Ga2AsBi (P-4m2) was studied in LDA (remark: doubtful), where its mean carrier speed at the Fermi energy equals 9.041 10⁵ m/s. Within r²SCAN, AuAgAl (R3m) (same cell size and shape as AuAgIn) (remark: doubtful) is found to have a mean carrier speed at the Fermi energy of 9.713 10⁵ m/s. Within GGA-PBE, Li2ScTa (Pmm2) (-0.75% uniaxial strain along [100]) is found to have a mean carrier speed at the Fermi energy of 3.396 10⁵ m/s. In the lab, MnTe (P63/mmc) shows an ordered moment of 4.8 μB (hexagonal NiAs type, for Mn, neutron diffraction). Within GGA-PBEsol, MnTe (P63/mmc) is found to have a mean carrier speed at the Fermi energy of 3.301 10⁵ m/s and a max. atomic spin moment ms of 3.744 μ_B. L12 LaSn3 (Pm-3m) was studied in AM05 (remark: doubtful), where its mean carrier speed at the Fermi energy equals 6.358 10⁵ m/s. PtSe (P63/mmc) was studied in SCAN (remark: doubtful), where its mean carrier speed at the Fermi energy equals 5.983 10⁵ m/s. As measured, CoFe (Pm-3m) has an ordered moment of 2.8 μB (for Fe, ordered alloy, approximate, neutron diffraction and magnetization). Within GGA-PBEsol, B2 CoFe (Pm-3m) is found to have a mean carrier speed at the Fermi energy of 3.319 10⁵ m/s, a spin polarization around the Fermi energy of -64.62 %, a max. atomic spin moment ms of 2.684 μ_B, a direction-averaged Drude plasma frequency of 6.341 eV and a ρ × λ (directional average) of 7.111 10⁻¹⁶ Ω m². Within r²SCAN, B2 CoAl (Pm-3m) (on the lattice of CoFe) (remark: doubtful) is found to have a mean carrier speed at the Fermi energy of 3.349 10⁵ m/s. Within GGA-PBE, Eu2OTe (R-3m) (under uniaxial strain of +0.8% in the [11-20] direction) is found to have a mean carrier speed at the Fermi energy of 1.450 10⁵ m/s, a max. atomic spin moment ms of 6.600 μ_B, an E_strain of 0.155 meV per atom and a uniaxial stress (tension positive) of 0.314 GPa. hcp Sn (P63/mmc) was studied in GGA-PBEsol (remark: doubtful), where its mean carrier speed at the Fermi energy equals 13.10 10⁵ m/s. HfMoN2 (P-3m1) (biaxially strained by +2% in the (11-20) plane) was studied in r²SCAN+rVV10 (remark: doubtful), where its mean carrier speed at the Fermi energy equals 3.328 10⁵ m/s. Experiment gives Fe3Si (Fm-3m) an ordered moment of 1.35 μB (DO3 ordered, for Fe, polarized neutron diffraction). Within GGA-PBEsol, gupeiite (Fe3Si) is found to have a mean carrier speed at the Fermi energy of 2.210 10⁵ m/s and a max. atomic spin moment ms of 2.447 μ_B.